Simulation summary

Zn3(BO3)2 (P-1) was studied in r²SCAN, where its net magnetization equals 0.0 Bohr magnetons per atom.
In<sub>4</sub>IrBa (Pmma) was studied in PBEsol, at 300 K with vibrations, where its atomic volume at 300 K with phonon contributions (PBEsol) equals 25.11 Å³ per atom. In experiments on it, the volume is 25.03 Å³/atom (273 K, diffraction).
Na2Li3Hg2Bi5 (P3m1) was studied in r²SCAN+rVV10, where its flat-surface solar absorptance equals 43 %, its LSPR quality factor −ε′/ε″ (λ = 633 nm) equals 0.00, its reflectance (633 nm) equals 54 %, its visible light transmittance of a film 10 nm thick equals 21 % and its difference in reflectivity between polarization directions at a wavelength of 633 nm equals 11 points.
Within r²SCAN with independent particles and HSE06's gap, at 589 nm, Nb<sub>9</sub>O<sub>25</sub>P (I-4) is found to have a double refraction at 589 nm (if that is longer than the direct-gap wavelength) of 0.019 and a real part of the refractive index at 589 nm (provided the direct gap exceeds the photon energy) of 2.23.